1. AgMnV₂O₆ (Cmcm): PBE+U maximum local spin moment 4.620 Bohr magnetons
2. Hf₃Ni₇C₂ (P6₃/mmc): DFT-PBE maximum local spin moment 0.000 Bohr magnetons
3. TlFeO₃ (R3̄c), AFM, alternating (0001) planes: LAK maximum local spin moment 4.083 Bohr magnetons
4. CoNi5O6 (P-3m1), +2.4% biaxial strain in the (0001) plane, other dimensions held: SCAN maximum local spin moment 2.599 Bohr magnetons
5. SrV₂Ta₂O₉ (Cmc2₁): PBE+U maximum local spin moment 1.930 Bohr magnetons
6. Co₁₀NiCu (P3m1), under biaxial strain of +1.6% in the (0001) plane: DFT-PBE maximum local spin moment 1.780 Bohr magnetons, half-trace of the in-plane stress tensor (compression negative) 6.403 GPa
7. Sc₂MnSe₄ (Fd3̄m), uniaxial ε_[001] = -4.5%, ε⊥ = 0: DFT-PBEsol maximum local spin moment 3.961 Bohr magnetons, total energy per atom referenced to zero strain 12.54 meV per atom, uniaxial stress σ (positive in tension) -3.611 GPa [experimental value: unstrained Sc2MnSe4 (Fd-3m): ordered moment 3.57 μB (for Mn, 1.25 K, neutron powder diffraction)]
8. GeCrTe₃, isolated sheet: HSE03 maximum local spin moment 3.367 Bohr magnetons
9. ReLi₂Cl₆ (R3̄): HSEsol (remark: not the ground state) maximum local spin moment 1.866 Bohr magnetons
10. Na₃CoO₃ (I4̄3m), ε_[001] = -0.75%, uniaxial: DFT-PBE maximum local spin moment 2.669 Bohr magnetons, total energy per atom referenced to zero strain 0.182 meV per atom, uniaxial stress σ (positive in tension) -0.383 GPa
11. Tl₅CrO₄ (Pmmn): PBE+U maximum local spin moment 2.010 Bohr magnetons
12. BiMnS3 (C2/m): r2SCAN+rVV10 maximum local spin moment 3.041 Bohr magnetons